Simulation summary

* VZnCd2Pb3 (C2/m), on the lattice of VZnCd2Ga3: DFT-PBEsol calculated E_g 0.00 eV
* CdS (No. 156): DFT-HSE06 calculated E_g 2.16 eV; vs lab value: CdS (phase not stated): band gap = 2.43 eV (298 K, direct, bulk value)
* In3Ga4PAs6 (No. 8): DFT-HSE06 calculated E_g 0.92 eV
* Si2H2Cl4 (No. 14), at p = 4 GPa: GLLB-SC calculated E_g 6.85 eV
* VCoGe (Pnma), -1.6% biaxial strain in the (001) plane: DFT-PBEsol calculated E_g 0.00 eV
* BaFeSeO6 (No. 149), in the unit cell of BaFeTeO6: DFT-PBEsol calculated E_g 0.26 eV
* Hf3Ru4Zn (No. 166), biaxial ε_∥ = +2%, (0001) plane: DFT-HSE06 calculated E_g 0.00 eV
* Cu5Al4 (No. 139), under uniaxial strain of -2% in the [100] direction: DFT (LDA) calculated E_g 0.00 eV
* PtPd2Cu6 (No. 12): DFT-HSE06 calculated E_g 0.00 eV
* Cu4Ca2SiGeS8 (No. 38): HSE12s calculated E_g 2.75 eV
* α-GeSe (Pnma), +1.5% uniaxial strain along [010]: DFT (LDA) calculated E_g 0.81 eV; vs lab value: unstrained GeSe (Pnma): band gap = 1.13 eV (single crystal, room-temperature absorption)
* AgGaP2Se6 (No. 163): r2SCAN+D3(BJ) calculated E_g 0.81 eV; vs lab value: AgGaP2Se6 (β, trigonal): band gap = 1.91 eV